First-principles data

| Formula | Symmetry | System | observed | Method | Remark | Result |
|---|---|---|---|---|---|---|
| GaTc₃Y₂ | #194 | (0001) facet | - | RPBE | - | RPBE-calculated nitrogen adsorption energy ΔE_N* -1.04 eV; RPBE-calculated oxygen adsorption energy ΔE_O* -0.88 eV; DFT-RPBE ΔΔE_ads(N − O) -0.16 eV |
| Mg₂Be₃(PO₄)₃(OH)·6H₂O | #173 | - | - | r²SCAN | - | D_calc 2.34 g/cm^3; energy above the convex hull of competing phases -3 meV atom⁻¹; E_coh 4.70 eV/atom |
| PtTe5 | P-3m1 | (0001) surface | - | r2SCAN+D4 | - | surface formation energy 0.18 J/m^2 |
| N₂O₃RbTi₄ | #166 | - | - | r2SCAN+rVV10 | - | D_calc 5.38 g/cm^3; energy above the convex hull of competing phases 76 meV atom⁻¹; E_coh 6.26 eV/atom; density of states at the Fermi energy 0.29 per eV per atom |
| C₈TaTi₇ | #225 | - | - | r²SCAN | - | K_0 273 GPa |
| Cs2LiCuTeSe | P4/nmm | - | - | r2SCAN+rVV10 | - | volume per atom 29.6 Å³ per atom |
| InGa3Sb4 | P-43m | - | Ga0.75In0.25Sb (alloy, F-43m): band gap = 0.5 eV (polycrystal, 300 K, electrical and optical) | HSE06 | - | calculated bandgap 0.52 eV |
| barium ruthenate (BaRuO₃) | #187 | - | BaRuO3 (3C cubic perovskite, Pm-3m): saturation moment per atom = 0.16 μB | r²SCAN | the magnetic order is undecided | maximum local magnetic moment 0.64 μ_B; volume magnetization μ_0M 0.00 T |
| NiIrSi4 | Aea2 | - | - | r²SCAN | - | enthalpy of formation -0.42 eV/atom |
| iridium diboride (IrB₂) | #59 | - | - | r²SCAN | - | total magnetic moment per atom 0.00 μB per atom |
| C₈Mg₃V₇ | #87 | - | - | r²SCAN | - | D_calc 4.56 g/cm^3; energy above the convex hull of competing phases 123 meV atom⁻¹; E_coh 5.83 eV/atom; density of states at the Fermi energy 0.41 per eV per atom |
| Hf₅Li₁₂N₁₂Ti | #1 | - | - | r2SCANh | - | calculated bandgap 2.57 eV |